Calculated properties

PET-OMat-S (machine-learned potential) predicts that ZnPdMg2 in P4/mmm, no. 123 (uniaxially strained by -0.5% along [001]) (remark: without LO-TO splitting) has a maximum zone-center phonon frequency (no LO-TO splitting) of 280 cm⁻¹.

PET-OMAD-S+D3(BJ) (machine-learned potential) gives Zr3Ge3N8 in P-6, no. 174 (remark: without LO-TO splitting) a maximum zone-center phonon frequency (no LO-TO splitting) of 867 cm⁻¹.

DFT-PBE predicts that Ga2CS in R3m, no. 160 (uniaxially strained by +1% along [0001]) (remark: without LO-TO splitting) has a maximum zone-center phonon frequency (no LO-TO splitting) of 591 cm⁻¹.

SevenNet-0 (machine-learned potential) predicts that a two-dimensional crystal of GeSSe (remark: without LO-TO splitting) has a maximum zone-center phonon frequency (no LO-TO splitting) of 311 cm⁻¹.

Experiment gives Si0.5Ge0.5 (diamond-type random alloy, Fd-3m) a highest zone-centre phonon of 490 cm⁻¹ (film, 300 K, Raman scattering). GFN1-xTB (tight binding) predicts that ordered Si0.5Ge0.5 in R-3m, no. 166 (uniaxially strained by +1% along [11-20]) (remark: without LO-TO splitting) has a maximum zone-center phonon frequency (no LO-TO splitting) of 389 cm⁻¹.

optB88-vdW predicts that ZrSSe in P3m1, no. 156 (remark: without LO-TO splitting) has a maximum zone-center phonon frequency (no LO-TO splitting) of 307 cm⁻¹.

DFT (LDA) predicts that MoSeTe in R3m (+2.4% biaxial strain in the (0001) plane) (remark: without LO-TO splitting) has a maximum zone-center phonon frequency (no LO-TO splitting) of 314 cm⁻¹.

DFT-PBEsol gives SnSi11 in P3m1 (remark: without LO-TO splitting) a maximum zone-center phonon frequency (no LO-TO splitting) of 496 cm⁻¹.

DFT-PBE predicts that AlMo in Cmmm (remark: without LO-TO splitting) has a maximum zone-center phonon frequency (no LO-TO splitting) of 351 cm⁻¹.

When Si0.75Ge0.25 (diamond-type random alloy, Fd-3m) is measured, the highest zone-centre phonon is 502 cm⁻¹ (film, 300 K, Raman scattering). DFT (r2SCAN) predicts that GeSi3 in Pmn21 (remark: without LO-TO splitting) has a maximum zone-center phonon frequency (no LO-TO splitting) of 498 cm⁻¹.

DFT-PBEsol gives NbCu in Pm-3m, no. 221 (remark: without LO-TO splitting) a maximum zone-center phonon frequency (no LO-TO splitting) of 159 cm⁻¹.

MACE-MPA-0 (machine-learned potential) predicts that Ni9PtFe2 in P4/mmm, no. 123 (remark: without LO-TO splitting) has a maximum zone-center phonon frequency (no LO-TO splitting) of 257 cm⁻¹.

PET-MAD-S 1.6 (machine-learned potential) predicts that Cu3BiPAs2 in P-6m2 (remark: without LO-TO splitting) has a maximum zone-center phonon frequency (no LO-TO splitting) of 346 cm⁻¹.

In experiments on unstrained CaF2 (fluorite, Fm-3m), the highest zone-centre phonon is 320 cm⁻¹ (Raman spectroscopy). PET-OMAD-S (machine-learned potential) predicts that fluorite CaF2 (uniaxially strained by +1.5% along [110]) (remark: without LO-TO splitting) has a maximum zone-center phonon frequency (no LO-TO splitting) of 318 cm⁻¹.

PET-OMAD-S (machine-learned potential) gives ordered Ta0.5Nb0.5 in Cmmm, no. 65 (at the lattice parameters of TaW) (remark: without LO-TO splitting) a maximum zone-center phonon frequency (no LO-TO splitting) of 199 cm⁻¹.

PET-OMat-S (machine-learned potential) predicts that Ag6S2HCl in C2 (remark: without LO-TO splitting) has a maximum zone-center phonon frequency (no LO-TO splitting) of 1196 cm⁻¹.

As measured, SnO2 (P42/mnm) has a highest zone-centre phonon of 776 cm⁻¹ (rutile, B2g Raman). DFT (r2SCAN) predicts that tetragonal rutile SnO2 (remark: without LO-TO splitting) has a maximum zone-center phonon frequency (no LO-TO splitting) of 765 cm⁻¹.

In the lab, MgSiO3 (R-3) shows a highest zone-centre phonon of 802 cm⁻¹ (powder, 293 K, Raman spectroscopy). MACE-MPA-0 (machine-learned potential) predicts that MgSiO3 in Cm, no. 8 (remark: without LO-TO splitting) has a maximum zone-center phonon frequency (no LO-TO splitting) of 985 cm⁻¹.

PET-MAD-S 1.6 (machine-learned potential) gives SnCu2MgTe4 in I-4, no. 82 (remark: without LO-TO splitting) a maximum zone-center phonon frequency (no LO-TO splitting) of 257 cm⁻¹.

MACE-MPA-0 (machine-learned potential) predicts that ordered Ge0.5Si0.5O2 in C222_1, no. 20 (ε_biax = -1% in the (010) plane) (remark: without LO-TO splitting) has a maximum zone-center phonon frequency (no LO-TO splitting) of 1060 cm⁻¹.

Stillinger-Weber (force field) predicts that ordered CdSe0.5S0.5 in P-4m2, no. 115 ([100] axis strained by +2%, remaining dimensions unchanged) (remark: without LO-TO splitting) has a maximum zone-center phonon frequency (no LO-TO splitting) of 363 cm⁻¹.

PET-MAD-S 1.6 (machine-learned potential) predicts that Al2GaLaSb4 in Cm, no. 8 (remark: without LO-TO splitting) has a maximum zone-center phonon frequency (no LO-TO splitting) of 307 cm⁻¹.

Experimentally, PbS (Fm-3m) has a highest zone-centre phonon of 65.04 cm⁻¹ (300 K, zone-centre TO phonon). DFT (LDA) gives galena (PbS) in Fm-3m, no. 225 (remark: without LO-TO splitting) a maximum zone-center phonon frequency (no LO-TO splitting) of 59 cm⁻¹.

DFT-PBE predicts that CrAgTe2 in R3m, no. 160 (ε_biax = +2% in the (0001) plane) (remark: without LO-TO splitting) has a maximum zone-center phonon frequency (no LO-TO splitting) of 209 cm⁻¹.

Experimentally, Si (P63/mmc) has a highest zone-centre phonon of 516 cm⁻¹ (4-layer polytype, powder, Raman at room temperature). Tersoff (force field) predicts that hexagonal diamond Si in P63/mmc (remark: without LO-TO splitting) has a maximum zone-center phonon frequency (no LO-TO splitting) of 536 cm⁻¹.

DFT-PBEsol predicts that ZnCu in Pm-3m, no. 221 (at the lattice parameters of AuZn) (remark: without LO-TO splitting) has a maximum zone-center phonon frequency (no LO-TO splitting) of 115 cm⁻¹.

PET-OMat-S (machine-learned potential) predicts that TaVO4 in P-421m (remark: without LO-TO splitting) has a maximum zone-center phonon frequency (no LO-TO splitting) of 817 cm⁻¹.

PET-MAD-S 1.6 (machine-learned potential) predicts that alpha-Ti in P6_3/mmc, no. 194 (remark: without LO-TO splitting) has a maximum zone-center phonon frequency (no LO-TO splitting) of 193 cm⁻¹.

MACE-MPA-0 (machine-learned potential) gives AlZnCuMn in P4mm, no. 99 (remark: without LO-TO splitting) a maximum zone-center phonon frequency (no LO-TO splitting) of 298 cm⁻¹.

MACE-MPA-0 (machine-learned potential) gives NiCoMn2 in P4/mmm, no. 123 (remark: without LO-TO splitting) a maximum zone-center phonon frequency (no LO-TO splitting) of 264 cm⁻¹.

DFT-PBE gives ZnFe2LiAs2 in P4mm, no. 99 ([001] axis strained by +2%, remaining dimensions unchanged) (remark: without LO-TO splitting) a maximum zone-center phonon frequency (no LO-TO splitting) of 369 cm⁻¹.

DFT-PBE gives MoSiAs in P4/nmm, no. 129 (remark: without LO-TO splitting) a maximum zone-center phonon frequency (no LO-TO splitting) of 434 cm⁻¹.